First-principles data

According to r2SCAN+rVV10, CeTe2S (Cmcm) has a volume of 28.1 Å³/atom.
According to DFT-r2SCAN, SrMg2N2 (P-3m1) has a volume of 14.3 Å³/atom.
According to r2SCAN+rVV10, AgCd2AlSe2S2 (Cm) has a volume of 24.5 Å³/atom.
According to DFT-r2SCAN, Nb2VC2 (R-3m) (no spin) has a volume of 12.0 Å³/atom.
According to DFT-r2SCAN, Li7O2Br2Cl (I4/mmm) has a volume of 13.5 Å³/atom.
At the DFT-r2SCAN level, Zr8In4CN3 (P-3m1) shows a volume of 17.7 Å³/atom.
At the r2SCAN+rVV10 level, LiMnI3 (R-3) shows a volume of 30.7 Å³/atom.
At the DFT-PBEsol level, Rh2WO6 (P42/mnm) shows a volume of 10.6 Å³/atom.
According to DFT-r2SCAN, HeCu16 (Im-3m) (spin-restricted) has a volume of 11.4 Å³/atom.
At the DFT-r2SCAN level, BaLa2O2 (I4/mmm) (spin-restricted) shows a volume of 34.9 Å³/atom.
According to DFT-r2SCAN, TeS4O14 (P21/c) has a volume of 14.0 Å³/atom.
In experiments on Ba2YBiO6 (Fm-3m), the volume is 15.73 Å³/atom (diffraction). At the DFT-r2SCAN level, Ba2YBiO6 (R-3) shows a volume of 15.9 Å³/atom.